Computed values

At the DFT-PBEsol level, tetragonal GaAlCo6 (space group P4/mmm) (+0.75% biaxial strain parallel to (110)) shows a volume of 11.0 Å³/atom.

At the DFT (r2SCAN) level, monoclinic GaAlK2S4 (space group C2) shows a formation energy of -1.33 eV/atom.

At the PET-OMat-S (machine-learned potential) level, Hf6CoS2 (space group P-62m) (remark: without LO-TO splitting) shows a highest zone-center phonon frequency of 226 cm-1.

At the DFT (r2SCAN) level, tetragonal CdAgY2 (space group P4/mmm) (+3.6% biaxial strain parallel to (001)) shows a strain normal to the (001) plane of -3.580 %.

According to WC, tetragonal MoZr2Ge2 (space group P4/mbm) (remark: doubtful: the k-mesh, or the interpolation on it, may be too coarse) has a density of states within about 0.2 eV of the Fermi level of 0.294 states/eV per atom.

According to hybrid DFT (HSE06), rhombohedral Cd3Pb2S3Se2 (space group R3m) has a calculated band gap of 1.68 eV.

According to rev-vdW-DF2, monoclinic Ni3PdTi2HfP4 (space group Pm) (at 8 GPa) has a calculated band gap of 0.00 eV.

At the MACE-MPA-0 (machine-learned potential) level, tetragonal SnCd4O5 (space group I4/mmm) shows an elastic constant C44 of 31.40 GPa, a Poisson's ratio (Hill average) of 0.360, a longitudinal speed of sound in a polycrystal of 4.479 km/s, a transverse speed of sound in a polycrystal of 2.097 km/s and an elastic Debye temperature of 290.0 K.

At the DFT (r2SCAN) level, CuCoSnSe4 (space group Imma) shows a calculated band gap of 0.26 eV.

At the MACE-MPA-0 (machine-learned potential) level, B-tantalum pentoxide (-4.5% uniaxial strain parallel to [100]) shows a volume of 12.1 Å³/atom. In experiments on unstrained Ta2O5 (Pmmm), the volume is 12.73 Å³/atom (diffraction).

At the r2SCAN+SOC level, orthorhombic AuRhTa12Sb2 (space group Pmm2) (-0.8% biaxial strain parallel to (001)) shows a density of states within about 0.4 eV of the Fermi level of 0.732 states/eV per atom, an energy relative to the unstrained cell of 3.301 meV/atom and a mean in-plane stress, positive in tension of -3.771 GPa.

According to MVS, rhombohedral MnAg2SeO6 (space group R3) (two-up, one-down spin sequence) has a net magnetic moment of 0.10 μB/atom.

According to SG4, tetragonal Al5Ni2Ti (space group I4/mmm) has an elastic constant C33 of 223.4 GPa, an elastic constant C44 of 104.1 GPa, a Poisson's ratio (Hill average) of 0.221, a longitudinal speed of sound in a polycrystal of 7.447 km/s, a transverse speed of sound in a polycrystal of 4.455 km/s and an elastic Debye temperature of 614.2 K.

At the DFT-PBEsol level, rhombohedral ZnBaC2O6 (space group R-3m) shows a volume of 12.1 Å³/atom.

According to PET-MAD-S 1.6 (machine-learned potential), tetragonal CaP2S4 (space group I4/m) has a formation energy of -0.41 eV/atom.

According to GFN1-xTB (tight binding), trigonal In6NP4As (space group P3m1) has a shear modulus (Hill average) of 20.70 GPa, a Young's modulus (Hill average) of 56.00 GPa, an elastic constant C11 of 94.63 GPa, an elastic constant C12 of 47.70 GPa, an elastic constant C13 of 43.04 GPa and an elastic constant C33 of 115.2 GPa.

At the DFT-PBEsol level, rhombohedral FeIn2BiO6 (space group R3) (remark: not the ground state) shows a bulk modulus of 157 GPa.

According to hybrid DFT (HSE06), Cs2InBiI6 (space group R3) (on the lattice of Rb2InBiI6) has a calculated band gap of 1.15 eV.

At the r2SCAN+D3(BJ)-ATM+SOC level, monoclinic Zr4PSe5 (space group C2/m) (+0.8% biaxial strain parallel to (001)) shows a density of states within about 0.2 eV of the Fermi level of 0.332 states/eV per atom.

At the hybrid DFT (HSE06) level, La2LuAlO6 (space group I4/m) shows a calculated smallest direct gap of 4.759 eV and a median energy of the optical transitions of 10.35 eV.

At the hybrid DFT (HSE06) level, monoclinic SrCF (space group C2/m) (-3% biaxial strain parallel to (001)) shows a calculated smallest direct gap of 5.313 eV, an energy relative to the unstrained cell of 10.85 meV/atom and a mean in-plane stress, positive in tension of -3.224 GPa.

At the rVV10 level, triclinic Sn3Ge3Cl16 (space group P1) (+1.5% uniaxial strain parallel to [100]) (remark: doubtful) shows a mean electron effective mass of 3.15 m_e.

At the DFT-PBEsol level, tetragonal PdZr (space group P4/nmm) shows a density of states within about 0.2 eV of the Fermi level of 0.842 states/eV per atom, a mean Fermi velocity of 3.062 10⁵ m/s, a Poisson's ratio (Hill average) of 0.339, a longitudinal speed of sound in a polycrystal of 4.752 km/s, a transverse speed of sound in a polycrystal of 2.346 km/s and an elastic Debye temperature of 298.7 K.

According to mBJ, tetragonal NbHf2ScO8 (space group I-4m2) has a mean electron effective mass of 1.44 m_e.